Simulation summary

Task: estimate the vdW-DF-cx result for monoclinic NaSbS2 (space group C2/c).
Answer: formation energy -0.73 eV/atom

Task: estimate the r2SCAN with independent particles and r2SCAN's gap result for inverse perovskite lithium barium fluoride (at the r2SCAN geometry).
Answer: electronic permittivity 2.56

Task: estimate the HSEsol result for YLF (YLF).
Answer: calculated least direct gap 10.32 eV
As measured, LiYF4 (I41/a) has an optical gap of 10.7 eV (single crystal, reflection spectra).

Q: What does revPBE give for magnesium oxide?
A: The elastic constant C33 is 248 GPa, the elastic constant C44 is 137 GPa and the elastic constant C66 is 137 GPa.
In experiments on MgO (Fm-3m), the C44 is 156.13 GPa (single crystal, 298 K).

Q: What does HSE06+D3 give for BaPd(IO3)4 (space group No. 1)?
A: The calculated least direct gap is 4.02 eV.
Measurements on it find a band gap of 1.97 eV (UV-vis diffuse reflectance).

Q: What does rVV10 give for rock-salt thulium arsenide (space group No. 225)?
A: The formation energy is -1.46 eV/atom.
As measured, it has a formation enthalpy of -72.8 kcal/mol, or -1.58 eV/atom (NaCl structure).

Q: What does rVV10 give for monoclinic B2S3 (space group P21/c)?
A: The calculated least direct gap is 2.24 eV.

Task: estimate the optB88-vdW result for orthorhombic beryllium silicon nitride.
Answer: elastic constant C33 517 GPa, elastic constant C44 158 GPa and elastic constant C66 186 GPa